Calculated properties

Task: estimate the hybrid DFT (HSE06) result for Zr$_3$SiGe$_2$O$_{12}$ (space group #3).
Answer: calculated band gap 6.17 eV

Q: What does DFT-PBEsol give for Hf$_3$CrN$_4$ (space group #12) (in the Ti$_3$CrN$_4$ lattice)?
A: The calculated band gap is 0.00 eV.

Q: What does HSE03 give for GeIn$_2$S$_2$Te$_2$ (space group #160)?
A: The calculated band gap is 0.00 eV.

Task: estimate the vdW-DF-cx result for InSbTe$_3$ (space group #2).
Answer: calculated band gap 0.00 eV

Q: What does DFT-PBE give for Co$_2$SnSi (space group #44) ((100) plane strained biaxially by -3%)?
A: The calculated band gap is 0.00 eV.

Q: What does GW (G0W0 from PBE) give for MgPbO3 (space group R3c)?
A: The calculated band gap is 1.54 eV.

Task: estimate the HSE06@PBE result for a 2D sheet of PtSe$_2$ (uniaxially strained in-plane by +1%, normal to a shortest lattice vector).
Answer: calculated band gap 1.86 eV

Task: estimate the PBE+D3(BJ) result for TiSnS$_4$ (space group #12).
Answer: calculated band gap 0.00 eV

Q: What does PBE0@PBE give for GeBi$_2$Sb$_2$Se$_7$ (space group #156) (under +3% shear between [1-100] and [0001]) (remark: doubtful: the step to a band edge, which was taken from another method's bands, may not hold here)?
A: The calculated band gap is 0.73 eV.

Q: What does DFT-PBEsol give for SrLaNiO$_4$ (space group #63)?
A: The calculated band gap is 0.00 eV.

Task: estimate the vdW-DF-C09 result for PbSi2C3 (space group P3m1).
Answer: calculated band gap 0.45 eV

Task: estimate the DFT-PBE result for Ba$_2$CaWSe$_6$ (space group #87).
Answer: calculated band gap 0.00 eV

Task: estimate the rev-vdW-DF2 result for VHfCN (space group #160).
Answer: calculated band gap 0.00 eV

Task: estimate the DFT (LDA) result for KBBF (KBe2BO3F2) (space group R32).
Answer: calculated band gap 5.83 eV
In experiments on KBe2BO3F2 (R32), the optical gap is 8.43 eV (UV absorption edge).

Task: estimate the hybrid DFT (HSE06) result for MnSnSe$_3$ (space group #146) (ε_[0001] = +2%, uniaxial).
Answer: calculated band gap 0.00 eV

Task: estimate the HSE06@PBE result for RbNaAu$_6$S$_4$ (space group #8).
Answer: calculated band gap 1.84 eV

Task: estimate the HSE06@PBE result for Cs$_2$SnBr$_6$ (space group #225) (in the Cs$_2$SnI$_6$ lattice).
Answer: calculated band gap 2.80 eV

Task: estimate the HSE06@PBE result for a 2D sheet of In$_2$BiSbSe$_3$Te$_3$.
Answer: calculated band gap 1.03 eV

Q: What does hybrid DFT (HSE06) give for In$_3$GaP$_4$ (space group #215)?
A: The calculated band gap is 1.47 eV.
In the lab, In0.75Ga0.25P (P63mc) shows a band gap of 1.6 eV (nanostructure, 10 K, photoluminescence assigned to band-to-band emission).

Task: estimate the HSE03 result for Hf$_2$TiSnO$_8$ (space group #111).
Answer: calculated band gap 4.52 eV

Task: estimate the HSE06@PBE result for GaAl$_2$N$_3$ (space group #156).
Answer: calculated band gap 4.33 eV
In the lab, GaAl2N3 (alloy, P63mc) shows a band gap of 4.87 eV (film, optical transmittance and reflectance).

Task: estimate the HSE06@PBE result for Rb$_2$AgAsO$_4$ (space group #11).
Answer: calculated band gap 3.19 eV

Task: estimate the PBE0 result for SiO$_2$ (space group #5) (ε_[010] = -2%, uniaxial).
Answer: calculated band gap 8.32 eV
When unstrained SiO2 (phase not stated) is measured, the band gap is 9.0 eV (300 K).

Task: estimate the DFT-PBEsol result for LaTa$_3$O$_9$ (space group #12) (ε = +1.6% along [001], all other strain components zero).
Answer: calculated band gap 2.27 eV
Experimentally, unstrained LaTa3O9 (perovskite) has a band gap of 3.87 eV.

Task: estimate the HSEsol result for Sn$_5$SiGe$_6$ (space group #156).
Answer: calculated band gap 0.00 eV

Task: estimate the HSE06@PBE result for Na$_6$AsPSe$_8$ (space group #81) ((001) plane strained biaxially by -0.75%).
Answer: calculated band gap 1.49 eV

Task: estimate the DFT (LDA) result for SnGe$_2$SeTe$_2$ (space group #156).
Answer: calculated band gap 0.46 eV

Task: estimate the PBE+D4 result for cubic perovskite LaAlO$_3$ (ε_[110] = +1.5%, uniaxial).
Answer: calculated band gap 3.37 eV
In experiments on unstrained LaAlO3 (amorphous), the band gap is 5.6 eV.

Task: estimate the DFT (r2SCAN) result for AgInSTe (space group #5) (I212121-type ordering).
Answer: calculated band gap 0.54 eV

Q: What does GW (G0W0 from LDA) give for cuprite (Cu$_2$O) ((110) plane strained biaxially by -1.2%)?
A: The calculated band gap is 1.37 eV.
Experiment gives unstrained Cu2O (Pn-3m) a band gap of 2.1 eV (298 K).

Task: estimate the HSE06@PBE result for CaCdAsBr (space group #25) (external pressure of 1 GPa).
Answer: calculated band gap 1.76 eV

Task: estimate the WC result for CoPtCu$_2$ (space group #10).
Answer: calculated band gap 0.00 eV